Calculated properties

At the DFT (r2SCAN) level, MoPt₃ intermetallic (I4/mmm, no. 139) shows a cell length a of 3.880 Å, a cell parameter along the c axis of 8.057 Å, a ρ of 18.65 g/cm^3 and a nearest-neighbor distance averaged over all atoms of 2.744 Å.

At the hybrid DFT (HSE06) level, WSnO₄ (tungsten tin oxide) (Pnna, no. 52) (+2.25% biaxial strain in the (100) plane) shows a cell length a of 5.591 Å, a length of lattice vector b of 11.96 Å, a cell parameter along the c axis of 5.144 Å, a ρ of 7.075 g/cm^3, a nearest-neighbor distance averaged over all atoms of 1.888 Å and a distance from tin to the closest atom in its first coordination shell of 2.204 Å. In experiments on WSnO4 (Pnna), a = 5.627, b = 11.649, c = 4.997 Å (diffraction, on the paper's own axes).